* Pd2CuGe (space group #59): PBEsol volume per atom 13.7 A^3/atom
* ScO2 (space group #141): vdW-DF2 volume per atom 14.7 A^3/atom
* Sc5Ge3 (space group #193): MACE-MPA-0 (machine-learned potential) volume per atom 20.3 A^3/atom
* β-As2Te3 (space group R-3m), +1.5% biaxial strain in the (0001) plane: r2SCAN+D4 volume per atom 28.6 A^3/atom; vs experimental value: unstrained As2Te3 (C2/m): volume 28.35 Å³/atom (300 K, diffraction)
* Pb3Zn2CdS3Se3 (space group #8): PBEsol volume per atom 27.3 A^3/atom
* CsKCu2C4 (space group P4/mmm), +1% biaxial strain in the (001) plane: r²SCAN volume per atom 26.4 A^3/atom
* Hf3Zr2WN6 (space group #156): HISS volume per atom 11.3 A^3/atom
* C6H3F5O3Se (space group #2): r2SCAN+rVV10 volume per atom 11.0 A^3/atom
* FrCsPtH2 (space group #107): PET-MAD-S 1.6+D3(BJ) (machine-learned potential) volume per atom 26.6 A^3/atom
* SnS3 (space group #11), at 1.5 GPa: r2SCAN+rVV10 volume per atom 22.8 A^3/atom
* ScHfP2 (space group #123): r²SCAN volume per atom 18.1 A^3/atom
* Y2PdMn3Ga4 (space group #115): PET-OMat-S (machine-learned potential) (remark: doubtful: it relaxed to a cell whose proportions differ from the given one's by over 8%) volume per atom 18.3 A^3/atom
* inverse spinel Mg2TiO4 (space group #74), -1.5% biaxial strain in the (001) plane: PBEsol volume per atom 10.5 A^3/atom
* Mg4PdPt2 (space group #166): PBEsol volume per atom 17.3 A^3/atom
* Ni3CuAl4 (space group #47): PET-OMat-S (machine-learned potential) volume per atom 12.3 A^3/atom
* VFeCoGa (space group F-43m), +1.6% uniaxial strain along [001]: LDA volume per atom 11.1 A^3/atom